crystal, symmetry, case, functional, remark, ω_max(Γ) [1/cm], measured
LiBrF6, R-3m, -, PET-MAD-S 1.6 (machine-learned potential), without LO-TO splitting, 567, -
PbSnMo6, P4/mmm, -, PBEsol, without LO-TO splitting, 244, -
dolomite MgCaC2O6, -, "[11-20] axis strained by +1.6%, remaining dimensions unchanged", PBEsol, without LO-TO splitting, 1430, "unstrained MgCaC2O6 (R-3): highest zone-centre phonon 1441 cm⁻¹ (295 K, Raman)"
Mg2Pt9Ni, P4/mmm, -, PBEsol, without LO-TO splitting, 293, -
AlV2B2, Cmmm, -, MACE-MPA-0 (machine-learned potential), without LO-TO splitting, 826, -
AlCo3Mn2, Cmmm, -, PET-OMat-S (machine-learned potential), without LO-TO splitting, 360, -
Na2Mo2O7 (disodium dimolybdate), P-1, -, SevenNet-0 (machine-learned potential), without LO-TO splitting, 935, -
Pb5TaSb3O15, P3m1, -, MACE-MPA-0 (machine-learned potential), without LO-TO splitting, 788, -
ZnHgSSe, R3m, biaxially strained by +3% in the (0001) plane, r2SCAN, without LO-TO splitting, 263, -
Ga2NSb, P3m1, 5 GPa, r2SCAN, without LO-TO splitting, 587, -
Sn3Rh6SrAs, P-6m2, -, PET-OMAD-S (machine-learned potential), without LO-TO splitting, 236, -
Ni5Ti, Cmmm, -, PBEsol, without LO-TO splitting, 282, -